Calculated properties

GGA-PBEsol run on TaAgNi2 (space group I4/mmm) finished: theoretical band gap = 0.0 eV
r2SCAN meta-GGA run on MgZnO2 (space group C2/m), -3% uniaxial strain along [010] finished: theoretical band gap = 2.9 eV [experiment: Mg0.5Zn0.5O (alloy): band gap 4.5 eV (film)]
TPSS run on KAlTe2 (space group I4/mcm, #140) finished: theoretical band gap = 1.9 eV
DD-r2SCANH run on BaMg5P4 (space group P-3m1), +2.25% uniaxial strain along [1-100] finished: theoretical band gap = 1.8 eV
revM06 run on α-PbO2-type SnO2 (space group Pbcn) finished: theoretical band gap = 5.4 eV [experiment: SnO2 (Pbcn): band gap 3.74 eV (film, optical transmission)]
HSE12s+SOC run on YNi3Cu2 (space group P6/mmm), +0.75% biaxial strain in the (0001) plane finished: theoretical band gap = 0.0 eV
HSE06 hybrid DFT run on WInO4 (space group P21/c), -2.4% uniaxial strain along [100] finished: theoretical band gap = 0.0 eV
DFT-LDA run on La2AsTe (space group P4/mmm, #123) finished: theoretical band gap = 0.0 eV
mBEEF run on Ba2SeH2 (space group P-3m1), at 2 GPa finished: theoretical band gap = 2.7 eV
HSE06 hybrid DFT run on Zr2AlC (space group P63/mmc), on the lattice of Nb2AlC finished: theoretical band gap = 0.0 eV
HSE06+D3 run on YPSe4 (space group P-1), at 1.5 GPa finished: theoretical band gap = 2.0 eV
HSE06 hybrid DFT run on Ba2HfS2Se2 (space group I4/mmm, #139), +2.4% biaxial strain in the (001) plane, other dimensions held finished: theoretical band gap = 1.5 eV